First-principles data

[HSE06+D3(BJ)] CuCdI3 [C2/m]: computed bandgap energy = 2.5 eV
[HSE06] stannite Cu2CdSnTe4, +1.6% [001] uniaxial strain: computed bandgap energy = 0.7 eV
[HSE06] FePtAl2 [P4/mmm]: computed bandgap energy = 0.0 eV
[HSE06+D3(BJ)] PdSnTe4 [C2/m]: computed bandgap energy = 0.0 eV
[r²SCAN] CaSc2Te3 [P-3m1], on the lattice of CaY2Te3: computed bandgap energy = 0.0 eV
[DD-PBE0] ordered CdS0.2Te0.8 [I-4]: computed bandgap energy = 1.3 eV
[HLE16] CuPt-ordered Ga0.5Al0.5As, (0001) plane strained biaxially by +1.5%: computed bandgap energy = 0.9 eV
[HSE06] K2NiF4-type calcium orthosilicate, (100) plane strained biaxially by +1%: computed bandgap energy = 6.1 eV
[PBEsol0] MgHg3SSe2Te [Cm], -2.4% biaxial strain in the (100) plane: computed bandgap energy = 1.3 eV
[HSE06] AuInAg2 [P4/mmm]: computed bandgap energy = 0.0 eV
[evGW@r2SCAN] ordered Ge0.25Si0.75 [Cmcm], -2.25% biaxial strain in (001), no Poisson relaxation: computed bandgap energy = 0.9 eV
[PBEsol] YCoGa5 [P4/mmm]: computed bandgap energy = 0.0 eV [experiment: band gap = 0 eV (a metal, no gap)]
[r2SCAN0] BaBO3 [P1]: computed bandgap energy = 6.4 eV
[HSE06] Li2ZnCl2Br2 [Cmmm]: computed bandgap energy = 4.6 eV
[DD-r2SCANH] B3As2Sb [Imm2], +1.5% uniaxial strain along [010]: computed bandgap energy = 1.3 eV
[MS-B86bl] Pt2B [P4/mmm]: computed bandgap energy = 0.0 eV